Calculations on ordered Mg$_{0.25}$Zn$_{0.75}$Cl$_2$ in C2, No. 5 with DFT-PBEsol (remark: doubtful) yield a lattice parameter a of 8.031 Å, a unit-cell edge length b of 9.981 Å and a lattice constant c of 8.052 Å. Calculations on AlClS in R3m, No. 160 with r2SCAN+D3(BJ) yield a lattice parameter a of 3.613 Å, a lattice constant c of 18.26 Å, a crystal density of 2.280 g cm⁻³ and an average nearest-neighbour interatomic distance of 2.150 Å. Experiment gives AlClS (orthorhombic) a density of 1.87 g/cm³. Calculations on YZr2N3 in P-3m1 with DFT (r2SCAN) yield a lattice parameter a of 3.298 Å, a lattice constant c of 8.132 Å, a crystal density of 6.792 g cm⁻³ and an average nearest-neighbour interatomic distance of 2.317 Å. Calculations on Cd$_2$SSe$_2$Zn in Imm2, No. 44 with DFT (r2SCAN) yield a lattice parameter a of 4.119 Å, a unit-cell edge length b of 12.55 Å, a lattice constant c of 5.902 Å, a crystal density of 5.226 g cm⁻³ and an average nearest-neighbour interatomic distance of 2.464 Å. Calculations on F$_6$Li$_2$MoNa in R$\bar{3}$, No. 148 (+3% uniaxial strain parallel to [0001]) with hybrid DFT (HSE06) yield a lattice parameter a of 5.272 Å, a lattice constant c of 15.36 Å, a crystal density of 3.326 g cm⁻³, an average nearest-neighbour interatomic distance of 1.934 Å, a shortest F–neighbor distance in the first coordination shell of 1.872 Å and a mean strain normal to the load axis of -0.872 %. Calculations on antiperovskite CSc$_3$Sn with DFT (r2SCAN) yield a lattice parameter a of 4.530 Å, a crystal density of 4.743 g cm⁻³, an average nearest-neighbour interatomic distance of 2.453 Å and a mean nearest-neighbour (NN) distance of carbon for a coordination number of 6 of 2.265 Å. In the lab, it shows a = 4.516 Å (cubic antiperovskite). With DFT (r2SCAN), we obtain for ordered Ga$_{0.25}$Al$_{0.75}$Sb$_{0.25}$As$_{0.75}$ in R3m, No. 160 (-1.2% uniaxial strain parallel to [1$\bar{1}$00]) a lattice parameter a of 4.064 Å, a lattice constant c of 40.25 Å, a crystal density of 4.270 g cm⁻³, an average nearest-neighbour interatomic distance of 2.475 Å, a shortest As–neighbor distance in the first coordination shell of 2.450 Å and a longest As bond length in the first coordination shell of 2.488 Å. Calculations on Bi$_2$CaO$_6$ in P$\bar{3}$1m, No. 162 with hybrid DFT (HSE06) yield a lattice parameter a of 5.503 Å, a lattice constant c of 5.043 Å, a crystal density of 6.955 g cm⁻³, an average nearest-neighbour interatomic distance of 2.131 Å, a shortest Ca–neighbor distance in the first coordination shell of 2.427 Å and a longest Ca bond length in the first coordination shell of 2.427 Å. With rVV10, we obtain for Ga$_3$S$_2$SeTe$_3$Tl$_3$ in P1, No. 1 (1 GPa) a lattice parameter a of 6.359 Å, a unit-cell edge length b of 6.559 Å, a lattice constant c of 8.706 Å, a crystal density of 6.683 g cm⁻³, an average nearest-neighbour interatomic distance of 2.556 Å and a shortest S–neighbor distance in the first coordination shell of 2.284 Å. Calculations on GaBAs2 in P3m1 (-1.2% biaxial strain in the (0001) plane) with DFT (r2SCAN) yield a lattice parameter a of 3.632 Å, a lattice constant c of 6.200 Å, a crystal density of 5.401 g cm⁻³, an average nearest-neighbour interatomic distance of 2.175 Å, a shortest B–neighbor distance in the first coordination shell of 2.085 Å and a longest B bond length in the first coordination shell of 2.198 Å. Calculations on AlBaGe$_2$In in P3m1, No. 156 with DFT-PBEsol yield a lattice parameter a of 4.410 Å, a lattice constant c of 7.724 Å, a crystal density of 5.416 g cm⁻³ and an average nearest-neighbour interatomic distance of 2.787 Å. Calculations on ordered Na$_{0.5}$Li$_{1.5}$BeS$_2$ in Cm, No. 8 with hybrid DFT (HSE06) yield a lattice parameter a of 11.71 Å, a unit-cell edge length b of 5.331 Å, a lattice constant c of 5.764 Å, a crystal density of 2.014 g cm⁻³, an average nearest-neighbour interatomic distance of 2.280 Å and an angle β between the conventional lattice vectors a and c of 119.4 deg. Calculations on CoFePt$_2$ in P4/mmm, No. 123 with DFT-PBEsol yield a lattice parameter a of 3.775 Å, a lattice constant c of 3.703 Å, a crystal density of 15.89 g cm⁻³, an average nearest-neighbour interatomic distance of 2.644 Å and a mean nearest-neighbour (NN) distance of platinum for a coordination number of 12 of 2.652 Å. With DFT-PBEsol, we obtain for RbS$_3$Ta in Amm2, No. 38 a lattice parameter a of 4.760 Å, a unit-cell edge length b of 6.897 Å, a lattice constant c of 7.007 Å, a crystal density of 5.235 g cm⁻³, an average nearest-neighbour interatomic distance of 2.520 Å and a mean nearest-neighbour (NN) distance of tantalum for a coordination number of 4 of 2.345 Å. Calculations on CHgN$_2$ in P2$_1$/c, No. 14 with r2SCAN+rVV10 yield a lattice parameter a of 5.483 Å, a unit-cell edge length b of 6.994 Å, a lattice constant c of 6.723 Å, a crystal density of 6.650 g cm⁻³, an average nearest-neighbour interatomic distance of 1.435 Å and an angle β between the conventional lattice vectors a and c of 111.3 deg. Measurements on it find a = 5.552 Å (diffraction by Liu et al., on the paper's own axes). Calculations on Sr2SSe in P4/mmm with DFT (r2SCAN) yield a lattice parameter a of 4.360 Å, a lattice constant c of 6.166 Å, a crystal density of 4.055 g cm⁻³, an average nearest-neighbour interatomic distance of 3.083 Å, a shortest S–neighbor distance in the first coordination shell of 3.083 Å and a longest S bond length in the first coordination shell of 3.083 Å.